Simulation summary

formula & space group & method & bulk elastic modulus [GPa] & experiment \\
\hline
lanthanum bismuth telluride La2BiTe & I4_1/amd & r2SCAN+rVV10 & 57 & - \\
Ba2N8Si5 & Pmn2_1 & DFT (r2SCAN) & 174 & - \\
Bi2TeSe6 & C2/m & r2SCAN+D4 & 35 & - \\
tantalum niobium carbide Ta2Nb3C4 & C2/m & DFT (r2SCAN) & 262 & - \\
barium zinc tin sulfide BaZnSnS4 & Fdd2 & DFT (r2SCAN) & 36 & - \\
CdC4HO4N3·2H2O & P2_1/c & r2SCAN+rVV10 & 29 & - \\
GeSi2V5 & Fmmm & DFT (r2SCAN) & 168 & - \\
Cu7Cr8SnO32 & P-1 & r2SCAN+U & 55 & - \\
scandium magnesium carbide Sc15MgC8 & P3m1 & DFT (r2SCAN) & 79 & - \\
ordered Zr0.2Ti0.8Be & P4/mmm & r2SCAN+rVV10 & 127 & - \\
lanthanum aluminum carbide La3AlC3 & Pmma & DFT (r2SCAN) & 64 & - \\
Ra8HfZr7O24 & I4/mmm & DFT (r2SCAN) & 161 & - \\
Ga5O12Sm3 garnet & - & DFT (r2SCAN) & 174 & bulk modulus = 169.27 GPa (garnet, cubic, 293 K, adiabatic, from single-crystal elastic constants, ultrasonic pulse) \\
ErGeNiSi2 & Cmmm & DFT (r2SCAN) & 124 & - \\
alpha-MnAs & P63/mmc & DFT (r2SCAN) & 70 & bulk modulus = 28.8 GPa (single crystal, Reuss value from compliances measured by Dörfler and Bärner) \\
intermetallic Ta4Nb3W & P4/mmm & DFT (r2SCAN) & 202 & - \\
barium strontium lead oxide Ba24Sr7PbO32 & R3m & DFT (r2SCAN) & 73 & - \\
As2Se5 & Fdd2 & DFT (r2SCAN) & 8 & - \\
intermetallic Dy4Ni3Ir & Pmm2 & DFT (r2SCAN) & 90 & - \\
C4KLaN8Si & P2_12_12 & DFT (r2SCAN) & 45 & - \\
BiCSc2 & P6_3/mmc & DFT (PBEsol) & 97 & - \\
kesterite-type CdCu2S4Sn & - & r2SCAN+rVV10 & 75 & - \\
scandium bismuth selenide Sc4Bi3Se & Cmmm & DFT (r2SCAN) & 68 & - \\
intermetallic Pd4CuAl & C2/m & DFT (r2SCAN) & 174 & - \\
calcium nickel oxide CaNi4O6 & Cmcm & DFT (r2SCAN) & 182 & - \\
perovskite DyO3V & - & r2SCAN+U & 202 & - \\
intermetallic LaPtSn & P-62m & r2SCAN+rVV10 & 106 & - \\
titanium tin oxide Ti3SnO8 & Immm & DFT (r2SCAN) & 228 & - \\
RhAu7 & Fm-3m & r2SCAN+rVV10 & 177 & - \\
intermetallic Fe3Ir13 & Im-3m & DFT (r2SCAN) & 321 & - \\
CeCrO6Sb & P-31c & r2SCAN+U & 176 & - \\
Li8AgTa7O24 & P1 & DFT (r2SCAN) & 75 & - \\